DFT results

[DFT-PBE] Ca2AlTaO6 (P4/mmm): average volume per atom = 12 Å³/atom
[PET-OMat-S+D3(BJ) (machine-learned potential)] 2H-SnS2: average volume per atom = 23 Å³/atom
[r2SCAN+D3(BJ)] Ga1 In3 Se3 Te1 (No. 6), (001)-plane biaxial strain: -2.25%: average volume per atom = 29 Å³/atom
[SevenNet-l3i5 (machine-learned potential)] Al2 In1 N4 Sc1 (No. 156), (10-10)-plane biaxial strain: -1%: average volume per atom = 13 Å³/atom
[GFN1-xTB (tight binding)] Ge1 Si1 (No. 164): average volume per atom = 23 Å³/atom
[PET-MAD-S 1.6+D3(BJ) (machine-learned potential)] Bi4S3Te3 (R3m), +4.5% biaxial strain in the (001) plane: average volume per atom = 31 Å³/atom
[PBE+D3] Si3CO8 (C2): average volume per atom = 12 Å³/atom
[SevenNet-0 (machine-learned potential)] As1 In3 Sb2 (No. 156): average volume per atom = 34 Å³/atom
[MACE-MPA-0+D3(BJ) (machine-learned potential)] Nb2O5 (Pmmn): average volume per atom = 14 Å³/atom [experimental value: Nb2O5 (C2/c): volume = 11.91 Å³/atom (diffraction)]
[PW91] Au1 In3 (No. 12), (001)-plane biaxial strain: -1.5%: average volume per atom = 25 Å³/atom
[DFT (LDA)] Al2 As3 In1 (No. 119): average volume per atom = 24 Å³/atom
[DFT-PBEsol] As1 In1 Li2 (No. 194), at a pressure of 2 GPa: average volume per atom = 20 Å³/atom
[rev-vdW-DF2] ZrAsF (P-6m2), at 2 GPa: average volume per atom = 16 Å³/atom
[optB88-vdW] InBi (F-43m): average volume per atom = 41 Å³/atom [experimental value: InBi (P4/nmm): volume = 29.88 Å³/atom (diffraction)]
[MEAM (force field)] Co1 Fe2 Ni2 (No. 107): average volume per atom = 11 Å³/atom
[DFT-PBEsol] NiTi3 (R-3m): average volume per atom = 15 Å³/atom
[DFT (r2SCAN)] Nb1 O8 Sc2 Ta1 (No. 82), (001)-plane biaxial strain: -1%: average volume per atom = 11 Å³/atom
[DFT-PBEsol] Cd1 Mg1 Te2 (No. 122): average volume per atom = 34 Å³/atom
[PET-OMat-S (machine-learned potential)] YBi2FeO6 (R3): average volume per atom = 14 Å³/atom
[PW91] 3C-SiC: average volume per atom = 10 Å³/atom [experimental value: volume = 10.35 Å³/atom (diffraction)]
[DFT-PBEsol] Ge1 O4 Zr1 (No. 123): average volume per atom = 10 Å³/atom [experimental value: Ge1 O4 Zr1 (I41/a): volume = 10.41 Å³/atom (diffraction)]
[PBE+U] Ni2SO6 (P42/mnm): average volume per atom = 9 Å³/atom
[DFT (r2SCAN)] B2 YZn (No. 221): average volume per atom = 23 Å³/atom [experimental value: volume = 22.56 Å³/atom (diffraction)]
[DFT-PBEsol] K1 Nb1 O6 W1 (No. 74): average volume per atom = 15 Å³/atom